compound  symmetry  system  functional  calculated VBM–CBM gap [eV]  experiment
Br2 F1 La1  P6₃/mmc  keeping the LaFI₂ lattice  rVV10  3.52  -
intermetallic SrYGa₂  Amm2  -  PBEsol  0.00  -
ZrGe2O6  P-31m  +4.5% shear strain between [11-20] and [0001]  HISS+SOC  6.12  -
TaIrGe (tantalum iridium germanide)  F4̄3m  +2.4% biaxial strain parallel to (110)  LDA  0.80  unstrained TaIrGe (cubic half-Heusler (LiAlSi-type), F-43m): band gap 1.64 eV (ceramic, 300 K, UV-vis diffuse reflectance)